Simulation summary

When hexagonal InAg₂ in P6₃/mmc is calculated with DFT-PBE, the formation energy is -0.01 eV/atom.
When orthorhombic Sn₃Co₂Fe in Cmmm is calculated with DFT-r2SCAN (remark: doubtful: it includes the strain energy of another functional's geometry), the formation energy is 0.08 eV/atom.
When L12 ZnPt₃ is calculated with PET-OMAD-S (machine-learned potential), the longitudinal speed of sound in a polycrystal is 4.062 km/s, the transverse speed of sound in a polycrystal is 1.938 km/s and the elastic Debye temperature is 266.0 K.
When tetragonal CuCl in P4/nmm is calculated with optB88-vdW (remark: doubtful: it relaxed to a cell whose proportions differ from the given one's by over 8%), the volume is 19.1 Å³/atom. As measured, CuCl (P63mc) has a volume of 21.25 Å³/atom (diffraction).
We ran DFT-PBEsol on BaCaTi2O6 in Pmm2 (on the lattice of BaPbTi2O6) and found that its mean distance to the nearest neighbour is 2.034 Å and its mean distance from the Ca site to its 8 nearest neighbours is 2.589 Å.
We ran WC on monoclinic ordered Hf₀.₂₅Zr₀.₇₅N in C2/m (-3% [100] uniaxial strain) and found that its calculated band gap is 0.00 eV.
When Ni is calculated with DFT-PBEsol, the elastic constant C12 is 191.3 GPa, the elastic constant C44 is 153.1 GPa and the largest spin moment on one atom is 0.701 μB. Experiment gives Ni (Fm-3m) a C12 of 155 GPa (single crystal, mean of published measurements), a C44 of 118.5 GPa (single crystal, 298 K, demagnetised) and an ordered moment of 0.6 μB (fcc, for Ni, 0 K, neutron diffraction).
We ran MACE-MPA-0+D3(BJ) (machine-learned potential) on monoclinic YI₃ in C2/m and found that its volume is 42.1 Å³/atom. Measurements on YI3 (R-3) find a volume of 42.23 Å³/atom (293 K, diffraction).